Computed values

| Formula | Space group | Case | Method | Calculated band gap [eV] | observed |
|---|---|---|---|---|---|
| ordered ZnSe₀.₅Te₀.₅ | No. 31 | - | HSE06 | 1.71 | ZnSe0.5Te0.5 (alloy, F-43m): band gap = 2.12 eV |
| GaAl₂N₃ | No. 36 | - | B3LYP | 5.09 | GaAl2N3 (alloy, P63mc): band gap = 4.87 eV (film, optical transmittance and reflectance) |
| Pd3Nb2Se8 | Pbam | -1.2% biaxial strain in the (010) plane | PBE | 0.56 | - |
| Pb₂Hg₆SeSTe₆ | No. 160 | - | PBEsol | 0.27 | - |
| ordered Sn₀.₅Si₀.₅O₂ | No. 164 | on the lattice of TiSiO4 | PBE | 2.32 | - |
| Li₂TaNbO₆ | No. 38 | +1.5% biaxial strain in the (100) plane | HSE06@PBE | 5.39 | - |
| Cu₂InAlO₄ | No. 164 | - | HSEsol | 1.87 | - |
| K₂Zn₃P₂Br₂ | No. 46 | +3% shear strain between [001] and [100] | RPBE | 2.45 | - |
| Mg₄Zn₃O₇ | No. 166 | R-3m order with 43% unlike pairs | PBE | 2.57 | - |
| GaAlN2 | P3m1 | P3m1 order with 50% unlike pairs | GW (G₀W₀@PBE) | 4.05 | - |
| AuCu₃O₂ | No. 166 | at 2.5 GPa | r²SCAN+D3(BJ) | 0.76 | - |
| BaSrZrTiO₆ | No. 47 | - | PBE | 2.23 | - |